## ordered In<sub>0.5</sub>Al<sub>0.5</sub>P (space group P-4m2, No. 115)
PBE0@PBE results
calculated smallest direct gap: 3.041 eV
experiment: In0.5Al0.5P (alloy, F-43m): smallest direct gap = 2.69 eV (film, 5 K)